DFT results

Within r²SCAN, CuGa3As2Se2 [P-4m2] is found to have a calculated minimum direct band gap of 0.297 eV.
KO2Cl [Cmcm] was studied in HSE06, where its calculated minimum direct band gap equals 4.730 eV.
Within DD-RSH-CAM, monoclinic NO2 (at p = 2 GPa) is found to have a calculated minimum direct band gap of 6.870 eV.
Within HSE06, Na3F2Cl [P-3m1] is found to have a calculated minimum direct band gap of 5.363 eV.
Within GW (G₀W₀@HSE06), Al7N3Sb4 [R3] (on the lattice of Ga7N3Sb4) is found to have a calculated minimum direct band gap of 1.651 eV.
Lu2Se3 [C2/c] was studied in HSE12, where its calculated minimum direct band gap equals 2.516 eV and its structural energy difference relative to the R-3c form equals 1.86 meV/atom.
Within DD-r2SCANH, Sc2InGaN4 [P3m1] (-0.8% uniaxial strain along [0001]) is found to have a calculated minimum direct band gap of 2.664 eV.
LiScPtSi [F-43m] (ε_biax = +1% in the (001) plane) was studied in LDA (VWN), where its calculated minimum direct band gap equals 1.587 eV.
Within HSE12, Rb2TeO2F4 [I4/m] (-2.4% strain along [001], no Poisson relaxation) is found to have a calculated minimum direct band gap of 5.842 eV.
Mg2AuGaSe4 [I-42m] (at 2 GPa) was studied in PBEsol, where its calculated minimum direct band gap equals 0.922 eV.
Within GLLB-SC, wurtzite AlP (biaxially strained by +1.6% in the (0001) plane, cell otherwise fixed) is found to have a calculated minimum direct band gap of 3.725 eV. As measured, unstrained AlP (F-43m) has a smallest direct gap of 3.6 eV (298 K, at zone centre).
NbTe2Br2 [P-1] was studied in HSE06+D3(BJ), where its calculated minimum direct band gap equals 1.043 eV, its Voigt–Reuss–Hill shear modulus equals 19.16 GPa, its Hill-averaged Young's modulus equals 48.15 GPa and its Poisson's ratio from the Hill-averaged bulk and shear moduli equals 0.256.
Within HSE06, BeZn4S5 [I-4m2] (+1.2% biaxial strain in the (001) plane) is found to have a calculated minimum direct band gap of 3.654 eV, an elastic strain energy of 1.726 meV/atom and a mean in-plane stress (negative in compression) of 1.214 GPa.
Within GW (G₀W₀@PBEsol), BiSbTe5 [Cm] is found to have a calculated minimum direct band gap of 0.685 eV.
LiGaO2 [I-42d] was studied in HSE06, where its calculated minimum direct band gap equals 5.077 eV. In the lab, LiGaO2 (Pna21) shows a band gap of 5.6 eV (powder, optical band gap).
CaZn2PBr3 [Pm] was studied in evGW@r2SCAN, where its calculated minimum direct band gap equals 3.918 eV.
Ge3Si5 [R3m] (-1.6% strain applied along the [0001] axis) was studied in GFN1-xTB (tight binding), where its calculated minimum direct band gap equals 0.404 eV.
InAl4As2P3 [R3m] was studied in DD-r2SCANH, where its calculated minimum direct band gap equals 2.999 eV.
NaPS2 [C2/c] was studied in HSE06, where its calculated minimum direct band gap equals 2.217 eV.
Bi2OS2 [P4/nmm] ([001]–[100] shear strain: +6.75%) was studied in HSE12+SOC, where its calculated minimum direct band gap equals 0.712 eV. In the lab, Bi2OS2 (P4/nmm) shows an optical gap of 0.99 eV (from a Tauc plot that assumes a direct transition, at an unstated temperature, by diffuse reflectance, on a powder).
KNa3TiS4 [P-43m] was studied in HSE06, where its calculated minimum direct band gap equals 3.999 eV.
Within HISS+SOC, Ag2Au2SnPbO4 [C2] is found to have a calculated minimum direct band gap of 2.139 eV.
Within HSE06, Al5As3Bi2 [R3m] (using the Al5As3Sb2 cell parameters) is found to have a calculated minimum direct band gap of 0.702 eV.
Within TASK, MgCN2 [R-3m] (ε_biax = +1.5% in the (0001) plane) is found to have a calculated minimum direct band gap of 6.574 eV.
ZrTe2S6 [C2/m] was studied in LDA, where its calculated minimum direct band gap equals 0.965 eV.
MgHg2S3 [Cmc21] was studied in GW (G₀W₀@PBEsol), where its calculated minimum direct band gap equals 1.367 eV.
Within DD-RSH-CAM, BeZn2SeTeS [Cm] is found to have a calculated minimum direct band gap of 2.895 eV.
Ba4GeS5 [I4] was studied in HSE06, where its calculated minimum direct band gap equals 3.004 eV.
Within HSE06, SiSe2 [Fdd2] is found to have a calculated minimum direct band gap of 3.237 eV.
ScGaAlN3 [P3m1] (+1% strain applied along the [1-100] axis) was studied in mBJ, where its calculated minimum direct band gap equals 2.833 eV.
wurtzite ZnS [P63mc] ([1-100]–[0001] shear strain: +6.75%) was studied in HISS, where its calculated minimum direct band gap equals 3.852 eV, its elastic strain energy equals 8.763 meV/atom and its stress in shear equals 2.116 GPa. As measured, unstrained ZnS (2H, P63mc) has a band gap of 3.91 eV (2 K, gap at Gamma).
InGaSSe [P63mc] ([1-100]–[0001] shear strain: +0.75%) was studied in SG4, where its calculated minimum direct band gap equals 0.772 eV.